Ni2AuGa (space group Cmmm) by PET-OMat-S (machine-learned potential) -> volume 13.4 Å³ per atom
WRu$_{3}$Si$_{4}$ (space group R3) by DFT-r2SCAN -> lattice constant a 6.701 Å, lattice constant c 8.228 Å, density 9.331 g/cm³, mean distance to the nearest neighbour 2.391 Å
Y$_{2}$ScCu (space group P4mm) by DFT-PBEsol -> volume 23.7 Å³ per atom
BaMgZn (space group P4/nmm) by DFT-r2SCAN -> density 3.958 g/cm³, mean distance to the nearest neighbour 3.081 Å, lattice constant a 4.609 Å, lattice constant c 8.964 Å, mean distance from the Zn site to its 4 nearest neighbours 2.882 Å
Ca2Pd2Si (space group Immm), on the lattice of La2Pd2Si by WC (remark: doubtful) -> density of states within about 0.2 eV of the Fermi level 0.547 states/eV per atom
Ga$_{2}$AlPBi$_{2}$ (space group I$\bar{4}$m2) by PET-MAD-S 1.6 (machine-learned potential) -> formation energy -0.07 eV per atom
Sc$_{3}$Ir$_{2}$Ni (space group Cmmm) by DFT-PBEsol -> longitudinal speed of sound in a polycrystal 4.827 km/s, transverse speed of sound in a polycrystal 2.368 km/s, elastic Debye temperature 314.5 K
ZrIn$_{2}$Al (space group I$\bar{4}$m2) by DFT-HSE06 -> formation energy -0.33 eV per atom
Hg$_{6}$SSe$_{5}$ (space group P3m1) by PET-OMat-S (machine-learned potential) (remark: without LO-TO splitting) -> highest zone-center phonon 228 cm⁻¹
Ba$_{3}$Sr$_{2}$N$_{2}$S$_{2}$ (space group Cm) by r²SCAN+SOC (remark: doubtful) -> hole mass (harmonic mean over directions) 2.360 m_e
Cd$_{4}$S$_{3}$O (space group Cm) by PET-OMAD-S (machine-learned potential) -> volume 22.3 Å³ per atom
Al$_{3}$InGa$_{2}$As$_{2}$P$_{4}$ (space group C2) by GFN1-xTB (tight binding) -> longitudinal speed of sound in a polycrystal 5.381 km/s, transverse speed of sound in a polycrystal 2.836 km/s, elastic Debye temperature 334.5 K
SiGe$_{5}$P$_{6}$ (space group Cm) by rVV10 -> lowest optical phonon at the zone centre (negative if imaginary) 74.12 cm⁻¹
Mg$_{3}$Hg$_{2}$ZnS$_{6}$ (space group P3m1) by PET-MAD-S 1.6 (machine-learned potential) (remark: without LO-TO splitting) -> highest zone-center phonon 404 cm⁻¹
CaRuCu2 (space group R3m) by DFT-r2SCAN -> formation energy 0.17 eV per atom
TlCdRhI$_{6}$ (space group P312) by DFT-r2SCAN -> electron effective mass 0.71 electron masses
SrHfP$_{2}$O$_{8}$ (space group P$\bar{3}$) by DFT-HSE06 -> calculated band gap 6.03 eV
CaLaYZn (space group I4/mmm) by PET-OMat-S (machine-learned potential) (remark: without LO-TO splitting) -> highest zone-center phonon 164 cm⁻¹
NbRuIrMo (space group Pmmm) by SCAN -> volume 15.0 Å³ per atom
MgPb$_{2}$SnSe$_{4}$ (space group C2/m), at 3 GPa by DFT (LDA) -> volume 24.0 Å³ per atom
LaScO$_{3}$ (space group P2$_{1}$/m) by DFT-PBEsol -> formation energy -3.52 eV per atom
HfZrN$_{2}$O (space group I4mm), +1% uniaxial deformation along [110] by PBEsol on HSE06 bands + SOC -> electron mobility at 300 K (mean over directions) 183.7 cm²/(V s), electron mobility at 300 K (along the stress) 270.9 cm²/(V s), electron mobility at 300 K (across the stress, on average) 140.1 cm²/(V s)
Eu$_{4}$AgAs (space group Cmmm) by rVV10 -> spin polarisation near the Fermi level 60.04 %, shear modulus (Hill average) 17.00 GPa, Young's modulus (Hill average) 42.42 GPa, largest spin moment on one atom 6.996 μB, Poisson's ratio (Hill average) 0.248, longitudinal speed of sound in a polycrystal 2.687 km/s
ordered BaTe$_{1.5}$S$_{0.5}$ (space group P1) by DFT-PBEsol -> bulk modulus 30 GPa
LaZnAl (space group Imma) by DFT-PBEsol -> calculated band gap 0.00 eV
BN (space group P$\bar{6}$m2) by GFN1-xTB (tight binding) -> volume 9.3 Å³ per atom; vs experiment: BN (F-43m): volume = 5.91 Å³/atom (diffraction)
Mg$_{2}$CdHg$_{4}$S$_{7}$ (space group R3m) by DFT-HSE06 (remark: without LO-TO splitting) -> highest zone-center phonon 384 cm⁻¹
CaCuGa2Si (space group Imm2) by DFT-PBEsol -> lowest optical phonon at the zone centre (negative if imaginary) 61.14 cm⁻¹, electron-phonon coupling constant λ 0.283, electrons' mean free path at 300 K 14.26 nm
SrZnNiSi2N (space group F222) by PET-OMat-S (machine-learned potential) -> highest zone-centre vibration of the computed cell 983.8 cm⁻¹, energy of mixing from SrNi2Si2N and SrZn2Si2N in the I4/mmm structure 20.82 meV/atom
MgAuIn (space group F-43m) by PET-OMat-S (machine-learned potential) (remark: without LO-TO splitting) -> highest zone-center phonon 169 cm⁻¹
BaSrAuAs (space group F$\bar{4}$3m) by PBEsol+D3(BJ) -> calculated band gap 0.38 eV
SrHgIn$_{2}$Ge (space group I4mm), -2.4% isotropic strain within the (110) plane by rev-vdW-DF2 -> density of states within about 0.2 eV of the Fermi level 0.310 states/eV per atom, energy relative to the unstrained cell 5.158 meV/atom, mean in-plane stress, positive in tension -1.357 GPa